First-principles data

ZnBeO₂ (#33) was studied in r2SCAN meta-GGA, where its bulk modulus B equals 183 GPa.
Within r2SCAN+rVV10, rock-salt YBi (Fm-3m) is found to have a bulk modulus B of 60 GPa.
Within r2SCAN meta-GGA, Mg₂Si₂As₃P (#5) is found to have a bulk modulus B of 69 GPa.
Within r2SCAN meta-GGA, Ba₂S₃ (#109) is found to have a bulk modulus B of 37 GPa.
Within r2SCAN meta-GGA, Mo₃Mn₃B₈ (#25) is found to have a bulk modulus B of 266 GPa.
Within r2SCAN+U, Fe8O9 (P-1) is found to have a bulk modulus B of 157 GPa.
Within r2SCAN meta-GGA, Zr₅Sn₃ (#193) is found to have a bulk modulus B of 111 GPa.
NbV3O8 (Cm) was studied in r2SCAN meta-GGA, where its bulk modulus B equals 170 GPa.
K₄ZnAs₂ (#166) was studied in r2SCAN+rVV10, where its bulk modulus B equals 18 GPa.
MgZnNiMnTi4O12 (P1) was studied in r2SCAN+U, where its bulk modulus B equals 186 GPa.
davidlloydite (Zn₃(AsO₄)₂·4H₂O) was studied in r2SCAN+rVV10, where its bulk modulus B equals 56 GPa.
Within r2SCAN meta-GGA, TiPN₃ (#15) is found to have a bulk modulus B of 233 GPa.
Mg4V2O9 (P-3c1) was studied in r2SCAN+U, where its bulk modulus B equals 169 GPa.
Be₂SeS (#115) was studied in r2SCAN meta-GGA, where its bulk modulus B equals 88 GPa.
Within r2SCAN+rVV10, RbNa₂P (#225) is found to have a bulk modulus B of 26 GPa.
Ca₂SeBr₂ (#164) was studied in r2SCAN meta-GGA, where its bulk modulus B equals 16 GPa.
GdCuO₂ (#166) was studied in r2SCAN+U, where its bulk modulus B equals 121 GPa.
Sr₃Fe₂O₅ (#71) was studied in r2SCAN meta-GGA, where its bulk modulus B equals 110 GPa.
CdZn₂O₃ (#44) was studied in r2SCAN+rVV10, where its bulk modulus B equals 138 GPa.
NaCu₃F₇ (#15) was studied in r2SCAN+U+rVV10, where its bulk modulus B equals 78 GPa.
Within r2SCAN+U, Ag₃V₄O₁₂ (#5) is found to have a bulk modulus B of 54 GPa.
Within r2SCAN+rVV10, calcite-type MgCO₃ is found to have a bulk modulus B of 122 GPa. In the lab, it shows a bulk modulus of 107 GPa (calcite structure, powder, 300 K, high-pressure energy-dispersive XRD).
Within r2SCAN meta-GGA, face-centered cubic Pd is found to have a bulk modulus B of 184 GPa. In the lab, Pd (Fm-3m) shows a bulk modulus of 193.06 GPa (cubic, 298 K).
Within r2SCAN+rVV10, Sr₂Te₃ (#2) is found to have a bulk modulus B of 32 GPa.
åkermanite-type Ba₂CoGe₂O₇ was studied in r2SCAN+U, where its bulk modulus B equals 83 GPa.
Ag₂CdSiS₄ (#7) was studied in r2SCAN+rVV10, where its bulk modulus B equals 63 GPa.
Within r2SCAN meta-GGA, MnGe (#194) is found to have a bulk modulus B of 93 GPa. Measurements on MnGe (cubic B20, P213) find a bulk modulus of 106 GPa (powder, neutron diffraction under pressure).
Sc6Ga2N (Fm-3m) was studied in r2SCAN meta-GGA, where its bulk modulus B equals 86 GPa.
Within r2SCAN+U, CuFe₂V₃O₁₂ (#2) is found to have a bulk modulus B of 78 GPa.
MgZnS2 (Pna21) was studied in r2SCAN meta-GGA, where its bulk modulus B equals 68 GPa.
orthorhombic MnNiSi was studied in r2SCAN meta-GGA, where its bulk modulus B equals 157 GPa.
Ca₃LaSb₃ (#198) was studied in r2SCAN+rVV10, where its bulk modulus B equals 46 GPa.